Computed values

* O1 Zn1, +1.6% (0001) biaxial strain, out-of-plane dimension fixed: Tersoff (force field) energy relative to the unstrained cell 5.991 meV/atom, mean in-plane stress, positive in tension 4.929 GPa
* Ge1 Si4 Sn1 [I-4m2, #119], +4.5% (001) biaxial strain, out-of-plane dimension fixed: DFT (PBEsol) (remark: doubtful: the gap is so narrow that the bands may be crossed or inverted) computed smallest direct gap 0.092 eV
* Si2 Sr1 [R-3m, #166]: DFT (PBEsol) (remark: doubtful) Drude plasma energy (in the basal plane) 2.038 eV
* MgCd3Ag4 [Im-3m]: PET-OMAD-S (machine-learned potential) bulk modulus 84 GPa
* Al1 N1: DFT (PBEsol) energy of formation -1.5 eV per atom [measured: formation enthalpy -1.65 eV/atom (hexagonal, 298.15 K)]
* smithsonite (ZnCO3) [R-3c, #167]: PET-MAD-S 1.6 (machine-learned potential) volume 9 Å³ per atom [measured: volume 9.39 Å³/atom (diffraction)]
* antifluorite Na2Te, pressurized to 6 GPa: AM05 computed band gap 2.7 eV
* N1 V1 Zr1 [P4/nmm, #129]: PET-OMAD-S (machine-learned potential) elastic constant C44 106.5 GPa, Poisson's ratio (Hill average) 0.253, longitudinal speed of sound in a polycrystal 7.326 km/s, transverse speed of sound in a polycrystal 4.212 km/s, elastic Debye temperature 600.3 K